At the r2SCAN level, SrCu2N2 [No. 10] shows a density of states within about 0.2 eV of the Fermi level of 0.628 states/eV per atom, a shear modulus (Hill average) of 50.87 GPa and a Young's modulus (Hill average) of 126.8 GPa. At the PET-OMat-S (machine-learned potential) level, Y replacing Na in NaTh3 [No. 221] (substitution level 1/8) shows a substitution energy of -1.49 eV. According to PBE, a (100)-oriented ordered In0.4Ga0.6As surface [No. 5] (slab thickness = 13.8 Å) has an electron affinity of 3.80 eV. At the PBEsol level, a (001)-oriented ZnBi surface [No. 61] (slab thickness = 12.4 Å) shows a density of states within about 0.2 eV of the Fermi level of 0.192 states/eV per atom. According to r2SCAN, a (010)-oriented film of calcium diantimonide (CaSb2) (about 9 Å thick, with magnesium in place of the outermost calcium) has a density of states within about 0.2 eV of the Fermi level of 0.399 states/eV per atom. At the revPBE level, InAl4Sb5 [R3m] shows a theoretical band gap of 0.81 eV. According to LDA, a (010)-oriented Al3AsSb2 surface [No. 44] (slab thickness = 12.7 Å) has a theoretical smallest direct gap of 0.983 eV. According to PBEsol, Bi replacing Zr in ordered Zr0.4Ti0.6N [No. 166] (substitution level 1/8) has a density of states within about 0.4 eV of the Fermi level of 0.379 states/eV per atom. According to PBEsol, a (11-20)-oriented LuScNi2Sb2 surface [No. 160] (slab thickness = 6.5 Å) has a mean distance to the nearest neighbour of 2.559 Å, a distance between the film's outermost nuclei of 4.604 Å and a shortest distance between two atoms of 2.461 Å. At the PBEsol level, a nanosheet of ordered Sb2Se0.5S0.5Te2 shows a mean distance to the nearest neighbour of 2.881 Å, a height between the outermost atoms of 7.249 Å, a lattice constant a of 4.134 Å, a lattice constant b of 7.167 Å, a mean distance from Se to its 3 nearest neighbours of 2.806 Å and a mean distance from S to its 3 nearest neighbours of 2.680 Å. According to PBEsol, the neutral Li interstitial in CdAl2SnO6 [No. 164] (30-atom supercell, referenced to the pure elements) (remark: doubtful: it includes the strain energy of another functional's geometry) has a defect formation energy of -2.48 eV. In experiments on NaYS2 (R-3m), the volume is 22.49 Å³/atom (302 K, diffraction). According to PBE, sodium yttrium sulfide (NaYS2) [No. 166] has a volume of 22.9 Å³ per atom. At the PET-MAD-S 1.6 (machine-learned potential) level, neutral antisite Si on the Pt sublattice in orthorhombic platinum silicide (in the platinum-rich limit, using a cell of 32 atoms) shows a defect formation energy of 4.26 eV. At the PBEsol level, ordered LiFeSTe0.25Se0.75 [No. 156] shows a theoretical band gap of 0.00 eV. According to LDA, Mg substituting for Li (9-fold site) in Li3Sb [P63/mmc] (1.85% Mg) has a theoretical gap between filled and empty levels of 0.000 eV. According to PBEsol, AgGaNBr [No. 160] has a volume of 16.9 Å³ per atom. According to PBE, Nb4P4SeS3 [C2] (remark: doubtful: it includes the strain energy of another functional's geometry) has an energy of formation of -0.77 eV per atom. At the PBE+D3(BJ) level, Zn replacing Ga (next to 4 As) in ordered Ga0.6Al0.4P0.6As0.4 [No. 8] (substitution level 1/9) shows a theoretical widest gap near the Fermi level of 1.004 eV and a theoretical gap between filled and empty levels of 0.000 eV. According to SevenNet-0 (machine-learned potential), F replacing O (site 3 of 10) in YScSiO5 [No. 5] (substitution level 1/20) has a substitution energy of 1.08 eV. At the PBEsol level, a (001)-oriented surface of iron diantimonide (FeSb2) [No. 58] (slab thickness = 6.2 Å) (remark: doubtful) shows a density of states within about 0.2 eV of the Fermi level of 0.911 states/eV per atom. At the PBE+D3(BJ) level, a nanosheet of ordered W0.25Mo0.75Se0.25Te1.75 [No. 6] (2L) shows a work function of 4.38 eV. According to HSE06@PBE, the (010) surface of cerussite (PbCO3) [Pnma] (5.2 Å film) has an electron affinity of 2.48 eV. At the LDA level, Zn replacing Cu (site 2 of 2) in famatinite Cu3SbS4 [No. 121] (16.7% Zn doping) shows a density of states within about 0.4 eV of the Fermi level of 0.329 states/eV per atom. According to LDA, bismuth oxyiodide (BiOI) [No. 62] (remark: doubtful: it includes the strain energy of another functional's geometry) has an energy of formation of -1.04 eV per atom. At the PBEsol level, Au replacing Ni in B20 nickel monosilicide [No. 198] (25% Au doping) shows a density of states within about 0.4 eV of the Fermi level of 0.395 states/eV per atom. According to r2SCAN+rVV10, a nanosheet of TaSnSe4 [No. 12] (2L) has a work function of 5.51 eV. According to LDA, Ru substituting for Fe in LaFe4P12 [Im-3] (25% Ru) has a density of states within about 0.4 eV of the Fermi level of 0.253 states/eV per atom. According to PBE, a (010)-oriented Sn2Si3CGe4 surface [No. 8] (slab thickness = 5.8 Å) has a work function of 4.44 eV. At the LDA level, S substituting for N (next to 2 Al and 4 Ga) in Al2GaN3 [I4/mmm] (1 in 15) (remark: doubtful: it includes the strain energy of another functional's geometry) shows a substitution energy of 3.93 eV. According to PBEsol, a (001)-oriented film of CoPd (~9 Å thick ({311} of the parent cubic lattice), outermost Pd replaced by Ir) has a mean distance to the nearest neighbour of 2.453 Å, a height between the outermost atoms of 6.804 Å and a distance from a replaced site to the nearest atom of the rest of the film of 2.437 Å. At the LDA level, a (11-20)-oriented AlBNSb surface [No. 160] (slab thickness = 6.8 Å) (remark: doubtful: it includes the strain energy of another functional's geometry) shows a surface energy of 0.68 J/m². At the PBE+D3(BJ) level, a nanosheet of HfSnTe3S [No. 6] (2L) shows a mean distance to the nearest neighbour of 2.747 Å, a height between the outermost atoms of 10.02 Å and a mean spacing of the layers of 6.490 Å.